Calculated properties

NbN (I41md) | HSE06@PBE | computed Eg (direct): 1.246 eV
S3SeSn2 (#8), isolated sheet, 2 layers | HSE06@PBE | computed Eg (direct): 1.826 eV
antimony telluride (#62), isolated sheet, 2 layers | HSEsol | computed Eg (direct): 0.955 eV
AsSbSe2Te (R3m), sheet, 1 layer | HSE06@PBE | computed Eg (direct): 1.341 eV
AlGaN2(11-20) slab (#156), 6.3 Å film | HSE06@PBE | computed Eg (direct): 3.551 eV
BiS3Sb (#160), isolated sheet, 2 layers | PBE0@PBE | computed Eg (direct): 1.624 eV
MgO2Zn(11-20) slab (#166), 9.1 Å film | HSE06 | computed Eg (direct): 2.574 eV [observed: MgO2Zn (alloy, P63mc): band gap 4.5 eV (film)]
aluminum oxychloride (#59), isolated sheet, 1 layer | r2SCAN+D3(BJ) | computed Eg (direct): 7.223 eV
Na2Te (Fm-3m), (111) surface, 8.4 Å film | GGA-PBEsol | computed Eg (direct): 2.178 eV
arsenic triselenide (#166) | PBE+D3(BJ) | computed Eg (direct): 0.148 eV [observed: As2Se3 (phase not stated): smallest direct gap 2.2 eV (single crystal, optical absorption and photoconduction)]
Ge2SiSn(11-20) slab (#156), 8.2 Å film, hydrogen-capped | LDA | computed Eg (direct): 1.319 eV
Al2AsGaSb2 (#44) | r²SCAN | computed Eg (direct): 0.924 eV